## wurtzite GaAs (P63mc)
r²SCAN results
volume: 23 Å³/atom
experimental value: GaAs (F-43m): volume = 22.59 Å³/atom (diffraction)

## ordered TiSi0.5Ge0.5 (C2/m), +2% isotropic strain within the (001) plane
PBEsol results
volume: 15 Å³/atom

## Mn6AuGaC2 (P4/mmm), +1% isotropic strain within the (100) plane
PW91 results
net moment: 1.5 μB/atom

## Li4SiGeO6 (Cm), -2.4% axial strain in the [001] direction
GLLB-SC results
remark: doubtful: the differences between the cells may be largely numerical noise or rounding
mean electron mass: 0.65 m_e

## Ta2NbC3 (P-6)
PBEsol results
volume: 12 Å³/atom

## KLiTe (P4/nmm), +2% isotropic strain within the (001) plane
PBEsol results
volume: 30 Å³/atom
experimental value: unstrained KLiTe (P4/nmm): volume = 30.12 Å³/atom (diffraction)

## BaIrAgIn2 (I4mm)
LAK results
density of states within about 0.2 eV of the Fermi level: 0.544 states/eV per atom

## In2GaAlS6 (R3), ordered R3 structure with 12% unlike-atom pairs
r²SCAN+rVV10 results
remark: doubtful: it includes the strain energy of another functional's geometry
energy relative to the R3 order with 75% unlike pairs: 0.842 meV/atom